formula; space group; system; theory; V/N [Å³/atom]; measured
layered MoLiO2; #166; -; DFT (r2SCAN); 8.9; -
GaTb4S3; #221; -; DFT (r2SCAN); 22.4; -
Cu4Sc3Si4; #71; -; DFT (r2SCAN); 14.9; -
Sn13Fe2; #2; -; DFT (r2SCAN); 26.7; -
Ca8Mo15O32As; #5; -; r2SCAN+U; 13.7; -
Bi4NiY2; #115; -; r2SCAN+rVV10; 26.7; -
Ti2CrO6; #12; -; r2SCAN+U; 10.6; -
TaTe5; Cmcm; -; r2SCAN+D4; 32.2; -
Y5SnTe4; I4/m; -; DFT (r2SCAN); 29.6; -
Cu7Si; #225; -; r2SCAN+rVV10; 11.4; -
lithium gallium selenide; #33; -; DFT (r2SCAN); 23.4; volume 22.98 Å³/atom (diffraction)
RhMg2Ge; #216; -; DFT (r2SCAN); 15.6; -
Zn3MgSe4; #215; -; r2SCAN+rVV10; 23.3; -
pyroxene-type GaBiO3; -; -; hybrid DFT (HSE06); 14.0; -
Ga6Y2Ca; #191; -; DFT (r2SCAN); 21.4; -
CaSrSi; #62; without spin polarization; DFT (r2SCAN); 30.3; CaSrSi (Pnma): volume 30.63 Å³/atom (diffraction)
Al8Ga2AgTlS16; #119; -; hybrid DFT (HSE06); 23.6; -
GaMgAgTe3; #8; -; r2SCAN+rVV10; 31.3; -
Zr3N; #167; -; r2SCAN-L; 18.2; -
YSr5O6; #12; -; DFT (r2SCAN); 16.4; -
W3Sc2Si4; #62; -; DFT (r2SCAN); 15.5; -
Ni2HfCe; #38; -; DFT (r2SCAN); 17.8; -
TiLi2TeO6; #34; -; DFT (r2SCAN); 10.4; -
LuLiCl4; #13; -; DFT (r2SCAN); 24.1; -
Li3ScO3; P-31m; -; DFT (r2SCAN); 9.5; -
copper; -; -; DFT (PBEsol); 11.3; volume 11.79 Å³/atom (293 K, diffraction)
Ca2LaO6As; #36; without spin polarization; DFT (r2SCAN); 14.7; -
Al2CuTi; #123; -; DFT (r2SCAN); 14.4; -
Sn2Hg3Ag4Se9; #1; -; HSE06+D3; 26.4; -
Ni16Sn15SiO48; R3; -; r2SCAN+U; 11.0; -
BeZnSi2N4; #7; -; HSE06+D3; 9.1; -
monoclinic YKRb2F6; -; -; DFT (r2SCAN); 19.7; -